First-principles data

ordered In₀.₅Ga₀.₅Te, 2D sheet
functional: PBEsol
electron affinity (EA): 3.86 eV

yttrium scandium nitride YSc₂N₃ (space group Immm), (010)-oriented surface, 4.6 Å slab
functional: PBE
electron affinity (EA): 2.54 eV

lithium iodide LiI (space group Fm3̄m), (110)-oriented surface, 10.5 Å slab
functional: LAK
electron affinity (EA): 1.85 eV
experiment: LiI (Fm-3m): electron affinity 1.4 eV

ordered ZnSe₀.₅Te₀.₅ (space group R3m), (112̄0)-oriented surface, 4.2 Å slab
functional: LDA
electron affinity (EA): 3.09 eV

ZrTiO4 (space group I-4m2), (100) surface, 3.9 Å film
functional: PBEsol
electron affinity (EA): 3.56 eV

Cd2PCl (space group P3m1), (11-20) surface, 6.4 Å film
functional: PBE
electron affinity (EA): 3.94 eV

AuPS₄ (space group I4̄), (100)-oriented surface, 16.4 Å slab
functional: PBE
electron affinity (EA): 5.42 eV

ordered GeS₀.₅Te₀.₅ (space group Cm), (010)-oriented surface, 6.0 Å slab
functional: HSE06
electron affinity (EA): 4.04 eV

monazite-type SrCrO₄, (001)-oriented surface, 3.4 Å slab
functional: PBE
remark: doubtful
electron affinity (EA): 4.10 eV

aluminum gallium nitride Al₅GaN₆ (space group P31m), (101̄0)-oriented surface, 14.1 Å slab
functional: HSE06
electron affinity (EA): 2.41 eV

tantalum vanadium oxide TaVO₅ (space group Pmn2₁), (100)-oriented surface, 5.6 Å slab
functional: PBEsol
electron affinity (EA): 5.04 eV

3R-MoTe2 (space group R3m), sheet, 1 layer
functional: rVV10
electron affinity (EA): 3.98 eV
experiment: MoTe2 (P63/mmc): electron affinity 4.14 eV (film, 5.6 nm, UPS valence edge combined with the Tauc gap)

ScAlN2 (space group Cm), (010) surface, 10.1 Å film
functional: PBEsol
electron affinity (EA): 1.59 eV

SrSnSe2 (space group R-3m), (11-20) surface, 4.4 Å film
functional: PBEsol
electron affinity (EA): 2.47 eV

NaSnP (space group P63mc), (11-20) surface, 3.9 Å film
functional: PBE0@PBE
electron affinity (EA): 2.46 eV

3R-WS₂, 2D sheet, 2L
functional: PBE+D3(BJ)
remark: doubtful
electron affinity (EA): 3.85 eV

beta-InSe, 2D sheet, 3L
functional: PBE+D3(BJ)
electron affinity (EA): 4.68 eV
experiment: InSe (layered, R3m): electron affinity 4.45 eV (few layers)

rutile HfO2 (space group P42/mnm), (100) surface, 7.2 Å film
functional: HSE06@PBE
electron affinity (EA): 3.06 eV
experiment: HfO2 (phase not stated): electron affinity 2.7 eV

tetragonal SnO, 2D sheet, 2L
functional: PBE+D3(BJ)
electron affinity (EA): 3.49 eV
experiment: SnO (P4/nmm): electron affinity 3.8 eV (printed film about 4 nm thick, UPS)

3C-SiC (space group F4̄3m), (110)-oriented surface, hydrogen-terminated film, 9.3 Å thick
functional: r2SCAN+D4
electron affinity (EA): 2.90 eV

sodium zinc antimonide NaZnSb, (100)-oriented film, around 9 Å in thickness
functional: PBEsol
electron affinity (EA): 3.34 eV

CdZnTe2 (space group P3m1), (11-20) surface, 6.6 Å film
functional: PBE+D4
electron affinity (EA): 3.51 eV

Ga₃AlN₃P (space group Cm), (010)-oriented surface, 8.3 Å slab
functional: r2SCAN
electron affinity (EA): 3.62 eV

Sb4SeTe5 (space group C2/m), sheet, 2 layers
functional: rev-vdW-DF2
electron affinity (EA): 4.66 eV

ordered Ga₀.₅Al₀.₅P (space group P4̄m2), (100)-oriented surface, 9.7 Å slab
functional: PBE
electron affinity (EA): 4.48 eV

Bi3Sb2AsSe3Te6, sheet
functional: revTPSS
remark: doubtful
electron affinity (EA): 4.82 eV

orthorhombic BiF₃, (010)-oriented surface, 3.6 Å slab
functional: HSE06@PBE
electron affinity (EA): 3.63 eV

β-ZnP₂ (space group P2₁/c), (001)-oriented surface, 3.7 Å slab
functional: HSE06@PBE
electron affinity (EA): 4.30 eV

wurtzite MgTe (space group P63mc), (10-10) surface, 12.0 Å film
functional: r2SCAN
electron affinity (EA): 3.10 eV

MgZnO2 (space group P3m1), (11-20) surface, 4.9 Å film
functional: PBEsol
electron affinity (EA): 3.49 eV

CuInSSe (space group Cc), (010)-oriented surface, 12.2 Å slab
functional: PBE
electron affinity (EA): 4.53 eV

β-Ge₃N₄ (space group P6₃/m), (0001)-oriented surface, 6.2 Å slab
functional: PBE+D3
electron affinity (EA): 5.19 eV